With DFT-PBEsol, we obtain for Ta3TiN2 (P3m1) a volume of 13 Å³/atom.
Calculations on RuSc2Zn2 (I4/mmm) with DFT-PBEsol yield a volume of 16 Å³/atom.
With r2SCAN-L, we obtain for Ni5Sc (F-43m) a volume of 12 Å³/atom. Measurements on Ni5Sc (P6/mmm) find a volume of 12.34 Å³/atom (diffraction).
Calculations on Al3Cu2Ru (P4/mmm) with r2SCAN+rVV10+SOC yield a volume of 13 Å³/atom.
Calculations on N3Nb5V (Cm) with vdW-DF3-opt2 yield a volume of 13 Å³/atom.
With DFT (LDA), we obtain for LuNa3O3 (Pm-3m) a volume of 13 Å³/atom.
With r2SCAN+rVV10, we obtain for Zn6STe5 (C222) a volume of 26 Å³/atom.
Calculations on Pt3Se2S6 (P1) with DFT-r2SCAN yield a volume of 19 Å³/atom.
With r2SCAN+D3(BJ), we obtain for Cl4CsK3 (Cmmm) a volume of 33 Å³/atom.
With DFT (LDA), we obtain for InSe3 (P1) a volume of 27 Å³/atom.
Calculations on In3NaP2Te2 (P-4m2) with PET-OMAD-S (machine-learned potential) yield a volume of 31 Å³/atom.
Calculations on AuRbS (P-6m2) with MACE-MPA-0 (machine-learned potential) yield a volume of 29 Å³/atom. In experiments on AuRbS (Cmcm), the volume is 29.63 Å³/atom (diffraction).